How well do first-principles methods describe C6H4BF3O2 (P21/c)?

Volume: calculated: r2SCAN+rVV10 9.52 Å³/atom | measured: 10.10 Å³/atom (100 K, diffraction)